DFT results

compound	space group	case	theory	remark	result	observed
KZrPO5	C2/c	-	r²SCAN+D3(BJ)	-	calculated lowest direct band-gap energy E_dir 4.423 eV	-
Cd3S2Se	P-4m2	-	PBEsol	-	calculated lowest direct band-gap energy E_dir 0.738 eV	-
RbAg2RhF6	R-3	-	WC	-	calculated lowest direct band-gap energy E_dir 1.755 eV	-
monoclinic wolframite scandium niobate	-	+2% uniaxial strain along [001]	BLYP	-	calculated lowest direct band-gap energy E_dir 3.296 eV	ScNbO4 (P2/c): optical gap = 4.8 eV (from a fit with excitons, not a Tauc plot, at room temperature, by diffuse reflectance, on a powder)
AlBNP	Pmc2_1	+3% biaxial strain in the (001) plane	r2SCAN	-	calculated lowest direct band-gap energy E_dir 0.910 eV	-
α-PbO	P4/nmm	+1.6% uniaxial strain along [100], other dimensions held	HSE06	-	calculated lowest direct band-gap energy E_dir 3.188 eV	unstrained PbO (P4/nmm): smallest direct gap = 2.84 eV (300 K, optical absorption)
ordered Mg0.5Zn0.5O	C222	on the lattice of CdZnO2	HISS	-	calculated lowest direct band-gap energy E_dir 3.953 eV	Mg0.5Zn0.5O (alloy, P63mc): band gap = 4.5 eV (film)
La4N2Te3	C2/c	-	optB88-vdW	-	calculated lowest direct band-gap energy E_dir 1.099 eV	-
zinc-blende ZnSe	F-43m	+0.75% uniaxial strain along [110]	HSE06	-	calculated lowest direct band-gap energy E_dir 2.391 eV	unstrained ZnSe (F-43m): band gap = 2.6 eV (300 K)
HP1-silicon disulfide	P2_1/c	-	HSE06+D3	-	calculated lowest direct band-gap energy E_dir 4.530 eV	-
β-germanium nitride	P6_3/m	-1% biaxial strain in the (10-10) plane	HSE06	-	calculated lowest direct band-gap energy E_dir 3.805 eV	-
Al3BN2P2	P-4m2	at 12 GPa	PBEsol	doubtful: the gap is so narrow that the bands may be crossed or inverted	calculated lowest direct band-gap energy E_dir 0.215 eV	-
germanium carbide	P-6m2	-3% biaxial strain in the (0001) plane, other dimensions held	r2SCAN	-	calculated lowest direct band-gap energy E_dir 2.346 eV	-
Ca2SrBr6	P-62m	-	PBE0	-	calculated lowest direct band-gap energy E_dir 5.739 eV	-
ordered Cd0.8Zn0.2Se	I-4m2	-	LC-ωPBE	-	calculated lowest direct band-gap energy E_dir 6.236 eV; Hill shear modulus 20.46 GPa; VRH Young's modulus 55.44 GPa; C11 95.95 GPa; C12 37.39 GPa; C13 55.71 GPa	-
RbK2P	Fm-3m	-	DD-r²SCANH	-	calculated lowest direct band-gap energy E_dir 2.104 eV	-
Li2ClBr	R-3m	-	PBEsol+D3(BJ)	-	calculated lowest direct band-gap energy E_dir 5.188 eV	-
NbTe2Br2	P-1	-	HSE06+D3(BJ)	-	calculated lowest direct band-gap energy E_dir 1.204 eV	-
ordered Rb0.6Li0.4I	Immm	-	B3PW91	-	calculated lowest direct band-gap energy E_dir 4.896 eV	-
CuHg2AlTeS3	P1	-	HISS+SOC	-	calculated lowest direct band-gap energy E_dir 1.651 eV; hole eff. mass (directional harmonic avg.) 0.345 m₀	-
ordered Ga0.25Al0.75N	P-4m2	+1% biaxial strain in the (100) plane	ωB97X	-	calculated lowest direct band-gap energy E_dir 9.682 eV	Ga0.25Al0.75N (alloy, P63mc): band gap = 5.2 eV (film, doped, 295 K, photoluminescence)
RbSc2Cl7	Cmmm	-	LDA	-	calculated lowest direct band-gap energy E_dir 2.349 eV	-
Al3As2Sb	Imm2	+3% biaxial strain in the (010) plane	HSE06	-	calculated lowest direct band-gap energy E_dir 1.800 eV	-
MgAgCl3	P-31m	-1.2% biaxial strain in the (11-20) plane	r2SCAN	-	calculated lowest direct band-gap energy E_dir 3.742 eV	-